compound	space group	case	functional	cell volume per atom [A^3/atom]	observed
orthorhombic Ti3SiO4	Imm2, no. 44	-	DFT-PBEsol	10.2	-
cubic TiN	Fm-3m, no. 225	at 9 GPa	DFT-PBEsol	9.0	TiN (Fm-3m) at ambient pressure: volume 9.51 Å³/atom (diffraction)